KGaTi2O6 in C2/c / r²SCAN / energy above the convex hull 56 meV atom⁻¹ / cohesive energy 5.82 eV/atom / ρ_calc 3.30 g cm⁻³
Cr3O5(OH) in Cm, monoclinic / r2SCAN+U / net magnetization 0.70 μ_B/atom
Zr2Ni in C2/m, monoclinic / r²SCAN / modulus of rigidity (G) 39.8 GPa / elastic modulus (E) 107 GPa / Poisson's ratio 0.35 / ρ_calc 7.10 g cm⁻³ / hydrostatic bulk modulus 114 GPa / elastic anisotropy index Aᵁ 0.70; vs experiment: Zr2Ni (CuAl2 type (C16), I4/mcm): bulk modulus = 119 GPa (extrapolated to 0 K); Zr2Ni (I4/mcm): density = 7.234 g/cm³ (single crystal, 293 K); Zr2Ni (I4/mcm): Young's modulus = 76.82 GPa (polycrystal, film, nanoindentation)
YFe2CP in Cmcm, orthorhombic / r²SCAN / net magnetization 0.00 μ_B/atom